## OsTlBr6 in R-3m
optB88-vdW results
net spin moment: 0.0 Bohr magnetons per atom

## rubidium ruthenium oxide (RbRuO2) in C2/c, at 1.5 GPa
HSE06 results
net spin moment: 0.2 Bohr magnetons per atom

## H4NiO2Br2 in C2/m
PBEsol results
net spin moment: 0.2 Bohr magnetons per atom

## VPd6In in P4/mmm, at 10 GPa
PBEsol results
net spin moment: 0.0 Bohr magnetons per atom

## MnFe4Co2Pd intermetallic in I4/mmm
r2SCAN results
net spin moment: 2.4 Bohr magnetons per atom

## Eu6Ir2N6O in R-3
PBE+U results
net spin moment: 2.7 Bohr magnetons per atom

## FePtNi4 intermetallic in C2/m, +3.6% shear strain between [001] and [010]
PBEsol results
net spin moment: 0.9 Bohr magnetons per atom

## iron manganese silicide (Fe5MnSi2) in P-4m2
r2SCAN results
remark: doubtful: it relaxed to a cell whose proportions differ from the given one's by over 8%
net spin moment: 1.8 Bohr magnetons per atom

## chromium telluride (CrTe2) in Pnnm, +0.5% biaxial strain in the (001) plane
OFR2 results
remark: not the ground state
net spin moment: 0.0 Bohr magnetons per atom
lab value: unstrained CrTe2 (P-3m1): saturation moment per atom = 0.5667 μB

## silver manganese chloride (Ag2MnCl4) in I-4
HSE06 results
net spin moment: 0.7 Bohr magnetons per atom

## Hf5MoCo4 intermetallic in P4/mmm, +1.5% shear strain between [100] and [001]
r2SCAN+rVV10 results
net spin moment: 0.3 Bohr magnetons per atom

## lithium magnesium cobalt nitride (Li2MgCoN2) in R3m
PBEsol+SOC results
remark: not the ground state
net spin moment: 0.3 Bohr magnetons per atom

## EuPt intermetallic in Cmcm
PBEsol results
net spin moment: 3.4 Bohr magnetons per atom

## Cu2CoGeTe4 in I-42m
WC results
remark: not the ground state
net spin moment: 0.3 Bohr magnetons per atom

## TiCoAl in P-62m
LDA results
net spin moment: 0.0 Bohr magnetons per atom

## Co4CuIn intermetallic in F-43m
r2SCAN results
net spin moment: 1.2 Bohr magnetons per atom

## VRuCoGa intermetallic in F-43m
AM05 results
net spin moment: 0.2 Bohr magnetons per atom
lab value: VRuCoGa (alloy, Pm-3m): saturation moment per atom = 0.21 μB (5 K, VSM magnetisation isotherm up to 40 kOe)

## Sc4Mn2Fe2Si3Ge in Pm, +3% biaxial strain in the (010) plane, other dimensions held
r2SCAN results
net spin moment: 1.0 Bohr magnetons per atom

## VFeRhPt intermetallic in Pmmm
PBEsol results
remark: doubtful
net spin moment: 0.4 Bohr magnetons per atom

## PuGa2 intermetallic in P6/mmm, +2.25% biaxial strain in the (11-20) plane, other dimensions held
mTASK results
net spin moment: 2.0 Bohr magnetons per atom

## La2MnO4 in I4/mmm
PBEsol results
net spin moment: 0.5 Bohr magnetons per atom

## uranium manganese germanide (UMn2Ge2) in I4/mmm, +2.4% biaxial strain in the (001) plane
PBEsol results
net spin moment: 1.1 Bohr magnetons per atom
lab value: unstrained UMn2Ge2 (I4/mmm): saturation moment per atom = 1.23 μB (single crystal, pulsed-field magnetisation along the easy c axis)

## KCrF2Cl2 in P4/mmm
HSE06 results
remark: not the ground state
net spin moment: 0.5 Bohr magnetons per atom

## sodium barium vanadium fluoride (NaBaVF6) in P312, -0.5% biaxial strain in the (0001) plane
sX-LDA results
net spin moment: 0.2 Bohr magnetons per atom

## cadmium manganese selenide (CdMnSe2) in Cm
PBEsol results
net spin moment: 0.0 Bohr magnetons per atom

## C12H10CuN12 in P-1, +0.75% biaxial strain in the (001) plane
HSE06+D3(BJ) results
net spin moment: 0.0 Bohr magnetons per atom

## scandium cobalt carbide (ScCoC) in P4_2/mmc, spins alternating (110) planes
PBEsol results
remark: doubtful
net spin moment: 0.0 Bohr magnetons per atom

## L12 VPt3, +3% biaxial strain in the (001) plane
r2SCAN results
net spin moment: 0.4 Bohr magnetons per atom
lab value: unstrained VPt3 (Pm-3m): saturation moment per atom = 0.025 μB (4.2 K, high-field magnetization to 150 kOe)

## Co4RuNiAl2 intermetallic in Cmmm
PBEsol results
net spin moment: 0.4 Bohr magnetons per atom

## manganese titanium antimonide (MnTiSb2) in P-3m1, spins 120° spiral
PBEsol results
net spin moment: 0.0 Bohr magnetons per atom

## vanadium oxide (VO2) in Cmcm, +1.5% biaxial strain in the (001) plane
r2SCAN results
net spin moment: 0.3 Bohr magnetons per atom

## Fe3NiSi4 in R3
r2SCAN results
net spin moment: 0.3 Bohr magnetons per atom